{"compound": "FeCoNi", "space_group": "Imm2", "method": "MACE-MPA-0 (machine-learned potential)", "bulk modulus [GPa]": 172, "measured": "FeCoNi (alloy, Fm-3m): bulk modulus 177 GPa (from single-crystal sound velocities)"}
{"compound": "NaLiTaNbO6", "space_group": "R3", "method": "SevenNet-0 (machine-learned potential)", "bulk modulus [GPa]": 97}
{"compound": "Ge2TeSe", "space_group": "Pm", "method": "LDA", "bulk modulus [GPa]": 47, "measured": "Ge2TeSe (alloy, R3m): bulk modulus 43 GPa (synchrotron powder XRD in a diamond anvil cell)"}
{"compound": "Hf2SnSiO8", "space_group": "P-1", "method": "SevenNet-l3i5 (machine-learned potential)", "bulk modulus [GPa]": 206}
{"compound": "zinc-blende CdSe", "method": "PET-MAD-S 1.6 (machine-learned potential)", "bulk modulus [GPa]": 48, "measured": "CdSe (P63mc): bulk modulus 53 GPa"}
{"compound": "Sr5Ta2Nb2O15", "space_group": "P-3m1", "method": "SevenNet-l3i5+D3(BJ) (machine-learned potential)", "bulk modulus [GPa]": 125}
{"compound": "Al6P3Sb2As", "space_group": "Pm", "method": "PET-MAD-S 1.6 (machine-learned potential)", "bulk modulus [GPa]": 65}
{"compound": "Na3BSeS2", "space_group": "C2/c", "method": "PET-OMat-S (machine-learned potential)", "bulk modulus [GPa]": 16}
{"compound": "TiHf2NbO8", "space_group": "C2/m", "method": "LDA", "bulk modulus [GPa]": 240}
{"compound": "Sn2PtS4Se2", "space_group": "P3m1", "method": "PBE+D3(BJ)", "bulk modulus [GPa]": 41}
{"compound": "Ga2AlAs2Sb", "space_group": "Pmn2_1", "method": "GGA-PBEsol", "bulk modulus [GPa]": 62}
{"compound": "Ga5AlAs5Sb", "space_group": "P3m1", "method": "r²SCAN", "bulk modulus [GPa]": 68}
{"compound": "InAlTe2", "space_group": "P-6m2", "method": "PET-OMat-S+D3(BJ) (machine-learned potential)", "bulk modulus [GPa]": 26}
{"compound": "Ce2SnSiO8", "space_group": "I-4m2", "method": "GGA-PBE", "bulk modulus [GPa]": 139}
{"compound": "KLaAl8", "space_group": "C2/m", "method": "PET-OMat-S (machine-learned potential)", "bulk modulus [GPa]": 56}
{"compound": "W2Cr2P3N", "space_group": "P3m1", "method": "PET-OMat-S (machine-learned potential)", "bulk modulus [GPa]": 181}
{"compound": "Cd2TeS", "space_group": "P-4m2", "method": "GGA-PBE", "bulk modulus [GPa]": 43}
{"compound": "CsKBr2", "space_group": "R-3m", "method": "GGA-PBE", "bulk modulus [GPa]": 12}
{"compound": "Li6AsPO8", "space_group": "Pm", "method": "r²SCAN", "bulk modulus [GPa]": 74}
{"compound": "Ni2AuAg", "space_group": "C2/m", "method": "PET-OMat-S (machine-learned potential)", "bulk modulus [GPa]": 145}
{"compound": "Hg2Zn2Se2TeS", "space_group": "R3m", "method": "Stillinger-Weber (force field)", "bulk modulus [GPa]": 67}
{"compound": "Mg2CdO3", "space_group": "P2_1/m", "method": "r²SCAN", "bulk modulus [GPa]": 156}
{"compound": "Tl3AlGa2Se5Te", "space_group": "Cm", "method": "PBE+D3(BJ)", "bulk modulus [GPa]": 27}
{"compound": "Ti2CrN3", "space_group": "Immm", "method": "GGA-PBEsol", "bulk modulus [GPa]": 291}